Calculated properties

| Crystal | Symmetry | Case | Functional | Remark | Calculated band gap Eg [eV] | measured |
|---|---|---|---|---|---|---|
| AlGa₄As₂Sb₃ | Imm2 | ε_biax = +2% in the (100) plane | CAM-B3LYP | - | 3.18 | - |
| Hg₂ZnCd₃O₆ | C2/c | - | DFT-r2SCAN | - | 1.04 | - |
| PdTe₅ | Cmmm | - | DFT-HSE06 | - | 0.00 | - |
| PdSrH₆ | R3̄m | in the unit cell of SrNiH₆ | DSH | - | 2.79 | - |
| K3SiF7 | P4/mbm | - | DFT-PBEsol | - | 6.13 | - |
| Mo₂Nb₂CN₃ | P3m1 | ε_[0001] = -2.4%, uniaxial | DFT-PBEsol | - | 0.00 | - |
| TiMo₂Se₃Te₃ | Cm | in the unit cell of Hf₂TiSe₃Te₃ | DFT-HSE06 | - | 0.00 | - |
| AtIBr₂ | Cmc2₁ | - | HSE06+D3(BJ) | doubtful: this method may have relaxed the cell to another structure than the given one | 2.19 | - |
| Sn₂Ga₄FeSc₂ | I4/mmm | - | DFT-HSE06 | - | 0.00 | - |
| Cd3S2Te | Cm | Cm order | DFT-HSE06 | - | 1.41 | - |
| B31 nickel monosilicide | - | - | DFT-HSE06 | - | 0.00 | band gap 0 eV (a metal, no gap) |
| rocksaline MoMgN₂ | - | ε_biax = -1.5% in the (0001) plane | GW (G0W0@PBEsol) | - | 1.44 | - |
| C36H22Br3N10 | P-1 | - | HISS | - | 0.55 | - |
| Mo2Co5Rh | Amm2 | - | DFT-HSE06 | - | 0.00 | - |
| InPt₂U | I4/mmm | ε_biax = +2% in the (001) plane | DFT-PBEsol | - | 0.00 | - |
| Mo₂CuZnO₈ | P1̄ | at 16 gigapascals | DFT-HSE06 | - | 2.61 | - |
| ZnPd₃Mg₄ | R3̄m | - | DFT (LDA) | - | 0.00 | - |
| C₆H₆AlIO₂ | P1̄ | at 2 gigapascals | HSE06+D3 | - | 3.81 | - |
| ordered Si₀.₁₂₅Ge₀.₈₇₅ | P4̄m2 | - | DFT-HSE06 | - | 0.77 | - |
| PdCr₂Te₆ | P3̄1m | at 4 gigapascals | OFR2 | - | 0.00 | - |
| Pb₃SeTe₂ | I4/mmm | - | DFT-HSE06 | - | 0.87 | - |
| ZnGa2S4 | P-3m1 | - | HSE06+D3 | - | 1.63 | - |
| Ga₄AuAgPt₂ | Pm | ε_biax = +1% in the (010) plane | HISS+SOC | - | 0.00 | - |
| Cu₂PdK₂Cl₈ | C2/m | - | DFT-PBEsol | doubtful: the gap is so narrow that the bands may be crossed or inverted | 0.09 | - |